Simulation summary

C15 NbCr2 (Fd-3m) (-0.8% uniaxial strain along [001]) was studied in HSE, where its density of states within about 0.2 eV of the Fermi energy equals 0.574 states/eV per atom, its E_strain equals 0.225 meV/atom and its uniaxial normal stress (compression negative) equals -0.439 GPa.

Within r²SCAN, tetragonal ScTi4Cu (No. 123) is found to have a mean atomic volume of 17.5 Å³ per atom.

tetragonal Ba3Ga2O6 (No. 139) was studied in r2SCANh, where its theoretical band-gap energy equals 2.21 eV.

Within PET-OMat-S+D3(BJ) (machine-learned potential), trigonal HfSn4S6Se4 (No. 156) is found to have a B0 of 38 GPa.

B20 PdGa was studied in TM, where its mean atomic volume equals 14.6 Å³ per atom. As measured, it has a volume of 14.68 Å³/atom (295 K, diffraction).

Within LDA (VWN), trigonal BaSr2S3 (No. 164) is found to have a theoretical band-gap energy of 2.13 eV.

Cs2TaOF5 (I4mm) was studied in r²SCAN, where its formation energy per atom equals -3.33 eV/atom.

Within GGA-PBEsol, tetragonal Sc2RuSn (No. 123) is found to have a ρ × λ (directional average) of 21.29 10⁻¹⁶ Ω m², a resistivity–mean free path product in the basal plane of 23.32 10⁻¹⁶ Ω m², a ρ × λ parallel to the c axis of 18.15 10⁻¹⁶ Ω m², a Poisson's ratio from the Hill-averaged bulk and shear moduli of 0.325, an aggregate compressional wave velocity VP of 4.581 km s⁻¹ and a polycrystalline shear wave velocity of 2.331 km s⁻¹.

hexagonal SrPt2Zn3 (No. 191) was studied in PET-MAD-S 1.6 (machine-learned potential), where its B0 equals 98 GPa.

orthorhombic Nb7Cr (No. 65) was studied in MS1, where its mean atomic volume equals 17.0 Å³ per atom.

Within GGA-PBEsol, orthorhombic BaCd3Te4 (No. 65) is found to have a theoretical band-gap energy of 0.00 eV.

Within HSE, monoclinic Rb2K2Ag2AsP (No. 6) is found to have an average distance d_avg from P to the 2 nearest atoms of 2.451 Å and an average distance d_avg from As to the 2 nearest atoms of 2.549 Å.

Within HSE, AgRuGa (Pmmm) is found to have a ΘD (elastic) of 312.1 K.

Within PBEsol+DMFT, tetragonal RuZnGa2 (No. 123) is found to have a maximum long-time d-shell magnetic moment in the paramagnetic phase of 0.120 μ_B, a largest instantaneous d-shell magnetic moment of 1.419 μ_B and a quasiparticle mass enhancement factor m*/mb of 1.130.

Within AM05, monoclinic CuPdIn (No. 12) (remark: doubtful: it includes the strain energy of another functional's geometry) is found to have a formation energy per atom of -0.27 eV/atom.

tetragonal FePt2Ni (No. 123) (-1.5% axial strain in the [001] direction) was studied in OFR2, where its mean atomic volume equals 13.2 Å³ per atom.

Within r²SCAN, orthorhombic CuMg3Zn2 (No. 38) is found to have a density of states within about 0.4 eV of the Fermi energy of 0.299 states/eV per atom and an ω_max(Γ) of the simulation cell of 316.6 1/cm.

Within r²SCAN, tetragonal YScRuAg (No. 99) is found to have an e-ph resistivity at room temperature (I ∥ ab) of 20.15 uOhm cm, a phonon-limited resistivity along the c axis at room temperature of 9.808 uOhm cm, a λe-ph of 0.290 and an electronic mean free path at room temperature of 9.309 nm.

cubic ZrAuCuZn (No. 216) was studied in HSE, where its formation energy per atom equals -0.39 eV/atom.

orthorhombic Au3In (No. 59) (-2% axial strain in the [001] direction) was studied in PET-MAD-S 1.6 (machine-learned potential), where its softest optical mode frequency at q = 0 (negative if unstable) equals 39.82 1/cm.

cubic HfTa (No. 227) was studied in PET-OMAD-S (machine-learned potential), where its softest optical mode frequency at q = 0 (negative if unstable) equals 71.74 1/cm.

Within r²SCAN, hexagonal ZnAu2Al (No. 194) is found to have a formation energy per atom of -0.24 eV/atom.

trigonal PdAuIn2 (No. 164) (+3% equibiaxial strain in (0001)) was studied in r²SCAN (remark: without LO-TO splitting), where its maximum zone-center phonon frequency (no LO-TO splitting) equals 201 1/cm.

Within PET-OMat-S+D3(BJ) (machine-learned potential), tetragonal CsMgSb (No. 129) is found to have a B0 of 21 GPa.

Within r²SCAN, triclinic CsVOBr3Cl (No. 1) is found to have an ω_max(Γ) of the simulation cell of 1067 1/cm and an enthalpy of mixing ΔH_mix from the C2 end members CsVOCl4 and CsVOBr4 of -0.449 meV/atom.

FeIn2Si (P63/mmc) was studied in PET-OMat-S (machine-learned potential) (remark: doubtful: it relaxed to a cell whose proportions differ from the given one's by over 8%), where its B0 equals 92 GPa.

Within r²SCAN, orthorhombic MgCd3S2Se2 (No. 42) is found to have a formation energy per atom of -0.98 eV/atom.

KNaLi2S2 (P4mm) was studied in GGA-PBEsol, where its formation energy per atom equals -1.22 eV/atom.

trigonal ordered Al0.25Ga0.75P (No. 156) (strained +5.4% in shear between [0001] and [1-100]) was studied in HSE, where its theoretical band-gap energy equals 1.98 eV.

Within MS2, CaMgSe2 (R3m) is found to have an electron effective mass m* of 0.79 m0.

Within HSE, tetragonal BaIn2Ga2 (No. 139) (+3.6% (110) biaxial strain, out-of-plane dimension fixed) is found to have a theoretical band-gap energy of 0.00 eV.

tetragonal ordered Sr0.5Ca1.5Li (No. 99) was studied in PBEsol+SOC, where its theoretical band-gap energy equals 0.00 eV.